Relaxed structures from a DFT study of interstitial Pd in SrTiO3 (Pm-3m)

They can include metastable forms and reference structures, such as a clean host or a free molecule. Learned potentials proposed many of the starting structures, and made any amorphous part.

A periodic cell (O36PdSr12Ti12, charge +2), relaxed in DD-RSH-CAM with forces of up to 0.17 eV/Å left:
61
Lattice="3.9067 7.8133 3.9067 3.9067 3.9067 -7.8133 -3.9067 7.8133 -3.9067" pbc="T T T"
O 1.918 11.713 -9.75
Ti 1.962 9.689 -9.705
Ti 1.952 13.725 -9.714
Sr -0.025 11.732 -7.878
Sr 3.869 7.743 -7.811
Sr -0.005 7.788 -7.775
O -1.948 9.762 -7.806
O 1.914 9.761 -7.839
O 1.95 13.692 -7.831
Sr 3.885 15.675 -7.816
O 3.904 9.715 -5.957
Ti 1.937 5.852 -5.874
O 3.899 5.862 -5.879
O 1.96 7.807 -5.888
Ti -1.984 9.833 -5.945
O 0.013 9.796 -5.85
Ti 1.945 9.801 -5.894
O 2.013 11.717 -5.891
O 5.749 11.722 -5.905
O 0 13.589 -5.872
Ti 1.943 13.665 -5.872
O 3.871 13.746 -5.865
Ti 5.807 13.684 -5.909
O 3.857 17.539 -5.89
O 1.86 15.619 -5.847
Sr 7.2 11.68 -3.952
Sr 0.011 3.965 -3.934
O 1.98 5.849 -3.907
Pd -1.971 7.809 -3.916
Sr 0.581 7.84 -3.885
Sr 3.965 7.824 -3.913
O 5.743 9.736 -3.909
O -1.975 9.787 -3.924
O 2.037 9.787 -3.92
Sr -0.007 11.659 -3.928
Sr 3.818 11.697 -3.924
O 1.924 13.644 -3.907
O 5.802 13.673 -3.921
O -1.947 3.915 -1.953
O 1.913 3.887 -1.973
O -0.002 9.726 -1.992
O -1.94 11.703 -1.963
O 1.908 11.727 -1.961
Ti 1.924 13.611 -2.028
O 3.883 13.664 -1.953
O 1.955 15.623 -1.988
Ti 1.985 5.837 -1.934
O -0.004 5.876 -1.942
O 2.03 7.801 -1.926
Ti 5.841 9.715 -1.946
Ti 1.985 9.79 -1.907
O 3.875 9.809 -1.874
O 5.822 11.72 -1.945
O -0.031 13.704 -1.935
O 1.982 5.816 -0.016
Sr 0.004 7.813 -0.043
Sr 3.876 7.803 0.018
O 1.891 9.799 -0.002
O 1.942 13.644 -0.001
Ti 1.893 5.826 1.879
O 3.872 9.738 1.924

A periodic cell (O36PdSr12Ti12, charge +1, net moment 1 μB), relaxed in DD-RSH-CAM with forces of up to 0.18 eV/Å left:
61
Lattice="3.9067 7.8133 3.9067 3.9067 3.9067 -7.8133 -3.9067 7.8133 -3.9067" pbc="T T T"
O 1.913 11.711 -9.787
Sr 0.048 7.809 -7.806
O -1.902 9.759 -7.802
O 1.963 9.814 -7.803
Sr 0.031 11.697 -7.828
O 1.998 13.674 -7.801
Sr 3.922 18.939 -7.792
Ti -1.902 9.758 -5.866
O 0.013 9.764 -5.9
O 0.015 13.654 -5.865
O 3.926 13.662 -5.891
O 0.015 5.826 -5.794
Ti 1.948 5.846 -5.812
O -1.936 7.779 -5.844
O 1.962 7.811 -5.845
Ti 1.929 9.784 -5.798
O 3.914 9.815 -5.818
O 1.949 11.722 -5.842
O 5.91 11.703 -5.788
Ti 1.973 13.66 -5.84
O 1.939 15.593 -5.807
O 3.922 17.48 -5.838
O 3.91 5.855 -5.664
Sr 0.009 3.901 -3.857
O 1.927 5.83 -3.89
Sr -0.007 7.789 -3.88
Sr 3.933 7.814 -3.915
O -1.752 9.741 -3.903
O 5.865 9.663 -3.895
O 1.927 9.771 -3.892
Sr -0.004 11.719 -3.885
Sr 3.952 11.689 -3.891
O 2.004 13.636 -3.893
O 5.686 13.665 -3.882
Ti 2.02 5.88 -1.981
O 1.993 7.813 -1.985
O 5.897 11.684 -1.963
O 0.015 13.595 -1.964
Ti 2.025 13.633 -1.981
O -1.887 3.882 -1.904
O 1.945 3.904 -1.917
Ti -1.929 5.841 -1.937
O 0.009 5.925 -1.948
Ti -1.899 9.749 -1.907
O 0.008 9.743 -1.893
Ti 5.842 9.723 -1.882
Ti 1.985 9.755 -1.937
O 3.919 9.753 -1.925
O 1.979 11.684 -1.945
Pd 0.013 1.934 0.014
Sr 0.027 4.475 0.016
O 1.982 5.935 0.009
Sr 3.924 7.782 0.044
Sr 0.016 7.877 0.017
O 1.937 9.732 0.017
Sr 0.028 11.621 0.018
O 1.971 13.588 0.017
O 3.931 9.738 1.786
O 1.929 3.891 1.906
Ti 1.945 9.745 1.943
Ti 1.976 5.839 1.974

A periodic cell (O36PdSr12Ti12), relaxed in DD-RSH-CAM with forces of up to 0.15 eV/Å left:
61
Lattice="3.9067 7.8133 3.9067 3.9067 3.9067 -7.8133 -3.9067 7.8133 -3.9067" pbc="T T T"
O 1.997 7.792 -9.674
Sr 0.011 7.834 -7.82
Sr 3.906 8.363 -7.803
O 2.006 9.864 -7.825
Sr 0.044 11.717 -7.85
O 1.905 13.676 -7.801
Sr 3.882 18.948 -7.793
O 0.023 9.765 -6.032
O 3.882 13.665 -5.993
Ti 1.992 5.842 -5.939
O 1.956 7.806 -5.89
Ti 2.015 13.661 -5.864
O -1.944 7.795 -5.827
Ti -1.851 9.767 -5.843
Ti 1.933 9.785 -5.794
O 3.894 9.792 -5.788
O 1.937 11.724 -5.822
O -0.002 13.66 -5.792
O 1.932 15.598 -5.791
O 3.906 17.511 -5.797
O -0.019 5.827 -5.673
O 3.863 5.849 -5.733
O 5.891 11.711 -5.749
Ti 5.921 13.646 -5.745
Sr 0.026 3.909 -3.851
O 1.989 5.823 -3.869
Sr 0.055 7.75 -3.888
Sr 3.943 7.79 -3.927
O 5.873 9.63 -3.893
O -1.495 9.75 -3.901
O 1.845 9.753 -3.919
Sr 3.915 11.654 -3.891
Sr 0.046 11.76 -3.883
O 2.049 13.65 -3.869
O 5.38 13.657 -3.876
O -0.005 5.895 -1.991
Ti 2.034 5.875 -2.015
O -1.988 7.82 -2.007
O 1.973 7.812 -1.981
Ti -1.85 9.742 -1.951
O 3.906 9.744 -1.978
O 1.966 11.68 -1.958
O 5.878 11.686 -2
O -0.011 13.611 -1.989
Ti 2.057 13.638 -1.962
O 1.947 3.892 -1.896
Ti -1.929 5.85 -1.936
Ti 1.985 9.749 -1.868
Ti 5.831 9.719 -1.889
O 0.014 9.746 -1.764
Pd 0.229 1.935 -0.024
O 1.932 5.953 0.039
Sr 0.046 7.872 0.047
O 1.993 9.736 0.007
O 5.841 9.776 -0.003
Sr 0.054 11.624 0.045
O 1.904 13.563 0.034
Sr 3.924 7.778 0.058
O 3.89 9.745 1.811
O 1.92 3.884 1.888
Ti 1.985 5.818 1.958

A periodic cell (O36PdSr12Ti12, charge +1, net moment 1 μB), relaxed in DD-RSH-CAM with forces of up to 0.11 eV/Å left:
61
Lattice="3.9067 7.8133 3.9067 3.9067 3.9067 -7.8133 -3.9067 7.8133 -3.9067" pbc="T T T"
O 1.97 7.805 -9.73
Ti 1.952 9.718 -9.743
Ti 1.947 13.695 -9.738
O 1.973 15.628 -9.734
O 1.921 11.714 -9.593
Sr -0.028 11.726 -7.854
Sr 3.866 7.76 -7.825
O 1.9 9.714 -7.827
O 1.947 13.737 -7.816
Sr 3.877 15.663 -7.828
O 3.899 9.711 -5.96
Ti 1.938 5.854 -5.873
O 3.903 5.857 -5.886
O 1.958 7.799 -5.888
Ti 5.8 9.72 -5.915
Ti -1.977 9.804 -5.908
Ti 1.953 9.794 -5.92
O 2.007 11.709 -5.923
O 5.749 11.721 -5.915
O 0 13.592 -5.875
Ti 1.941 13.667 -5.872
O 3.873 13.743 -5.865
Ti 5.805 13.7 -5.907
O 3.869 17.551 -5.906
O 0.004 9.785 -5.836
O 1.868 15.627 -5.817
Sr 7.207 11.682 -3.954
O 1.974 1.996 -3.913
Sr 0.012 3.948 -3.919
O 1.984 5.854 -3.916
Pd -1.969 7.808 -3.917
Sr 0.575 7.84 -3.881
Sr 3.971 7.817 -3.909
O 5.737 9.742 -3.907
O 2.044 9.781 -3.926
O -1.976 9.939 -3.923
Sr 0 11.672 -3.916
Sr 3.813 11.705 -3.928
O 1.928 13.599 -3.925
O 5.798 13.67 -3.917
Sr 3.906 15.609 -3.89
O 1.954 15.622 -2.148
O 1.903 3.905 -2.011
O -0.008 5.889 -1.953
O -0.004 9.713 -2.002
O 1.901 11.708 -2.007
Ti 1.93 13.641 -2.006
Ti 1.984 5.822 -1.932
O 2.032 7.801 -1.92
Ti 5.833 9.727 -1.918
Ti 1.984 9.803 -1.923
O 3.881 9.812 -1.874
O 5.824 11.725 -1.946
O -0.028 13.717 -1.926
O 3.878 13.667 -1.947
O 1.98 5.806 -0.016
Sr -0.001 7.816 -0.044
Sr 3.879 7.8 0.02
O 1.894 9.81 -0.004
O 1.944 13.491 -0.004
O 3.88 9.726 1.933
